DFT results

HSE predicts that monoclinic Ag2CO3 ((010) biaxial strain, ε = +1.5%) has a theoretical smallest direct gap of 2.856 eV, an energy relative to the unstrained cell of 1.149 meV/atom and a mean in-plane stress, positive in tension of 0.882 GPa.
HSE gives AgAlSiO4 [I-4] a theoretical smallest direct gap of 4.621 eV.
vdW-DF3-opt1 gives C2F4 [P21/c] (at 3 gigapascals) a theoretical smallest direct gap of 5.039 eV.
revTPSS gives InGa2Al2As5 [I-4m2] (+3% uniaxial strain along [110], other dimensions held) a theoretical smallest direct gap of 0.571 eV.
revPBE0 predicts that ZnGeAs2 [Pna21] has a theoretical smallest direct gap of 1.783 eV. Measurements on ZnGeAs2 (I-42d) find a band gap of 1.15 eV.
r²SCAN predicts that MgZnO2 [I41/amd] (-1.6% axial strain in the [001] direction) has a theoretical smallest direct gap of 3.977 eV. In experiments on MgZnO2 (alloy, P63mc), the band gap is 4.5 eV (film).
TPSSh gives K2HfWO6 [Fm-3m] a theoretical smallest direct gap of 2.865 eV.
HSE gives KRbH2F4 [I422] a theoretical smallest direct gap of 8.992 eV.
HISS predicts that SnZnSeTe [Pm] has a theoretical smallest direct gap of 0.693 eV.
sX-LDA gives SrCaMgPSb [Cmc21] a theoretical smallest direct gap of 1.316 eV.
evGW0@PBEsol gives AgBSnO4 [I-4] a theoretical smallest direct gap of 3.318 eV.
HSE predicts that Ca2CdH6 [Fm-3m] has a theoretical smallest direct gap of 1.303 eV.
r2SCAN+D4 gives RbNaSe [P4/nmm] a theoretical smallest direct gap of 2.660 eV.
r²SCAN predicts that Rb2Zn2OSe2 [C2/m] (+2% axial strain in the [100] direction) has a theoretical smallest direct gap of 2.390 eV.
r²SCAN predicts that Lu2S2Te [Immm] has a theoretical smallest direct gap of 2.412 eV.
LDA gives Mg6SSe2Te3 [Pm] ((100) biaxial strain, ε = -2.4%) a theoretical smallest direct gap of 1.926 eV.